DFT results

## Sc2YAlO6 (scandium yttrium aluminum oxide) (space group No. 187), at 16 gigapascals
HSE06 results
calculated minimum direct band gap: 5.301 eV

## Ba2AlTaO6 (barium aluminum tantalum oxide) (space group No. 225)
MACE-MPA-0 (machine-learned potential) results
cell volume per atom: 13.0 Å³ per atom

## KAuH2O2 (space group Pm)
SCAN results
remark: doubtful: so small a gap may close between the k-points
calculated energy band gap: 0.05 eV

## ZrS2, sheet, +1.5% uniaxial strain along a shortest lattice vector
PET-OMAD-S+D3(BJ) (machine-learned potential) results
remark: without LO-TO splitting
highest Γ-point phonon frequency: 340 cm⁻¹

## NaCrO2 (sodium chromium oxide) (space group No. 12)
LDA results
net magnetization: 0.00 Bohr magnetons per atom

## Sr2RhO2S2 (space group No. 44), (001)-plane biaxial strain: +1%
PBE results
longest Sr–neighbour distance in the first coordination sphere: 3.444 angstrom
out-of-plane strain ε⊥ for the (001) orientation: -0.638 %

## PbSi5C3Ge3 (space group No. 156)
PBEsol results
N(E) within ~0.4 eV of EF: 0.118 states/eV per atom

## PbAu2ZrSe4 (lead gold zirconium selenide) (space group No. 44)
PBE results
N(E) within ~0.2 eV of EF: 0.215 states/eV per atom

## PtZnO2 (platinum zinc oxide) (space group No. 129)
SCAN results
hole conductivity effective mass (directional harmonic mean): 1.592 m0

## ordered Ge0.4Si0.6 (space group No. 12), (001)-plane biaxial strain: -2%
HSE06@PBE results
calculated minimum direct band gap: 1.464 eV

## CdBeSSe (space group P3m1)
PET-OMAD-S (machine-learned potential) results
cell volume per atom: 20.6 Å³ per atom

## wurtzite GaAs (space group P63mc)
PBEsol+D3(BJ) results
cell volume per atom: 22.6 Å³ per atom
experiment: GaAs (F-43m): volume 22.59 Å³/atom (diffraction)

## TaMoTe4 (tantalum molybdenum telluride) (space group No. 187)
LDA results
N(E) within ~0.2 eV of EF: 0.548 states/eV per atom

## HfSn2S4Se2, atomically thin sheet, in-plane strain: +2.4%, biaxial
PBEsol results
remark: doubtful
E_vac − E_CBM: 5.90 eV

## MgZn2O3 (magnesium zinc oxide) (space group No. 186), at 6 gigapascals
rSCAN results
cell volume per atom: 11.3 Å³ per atom

## Sn5CdO6 (tin cadmium oxide) (space group No. 25), (001)-plane biaxial strain: +1%
r²SCAN+D3(BJ) results
remark: doubtful
N(E) within ~0.4 eV of EF: 0.102 states/eV per atom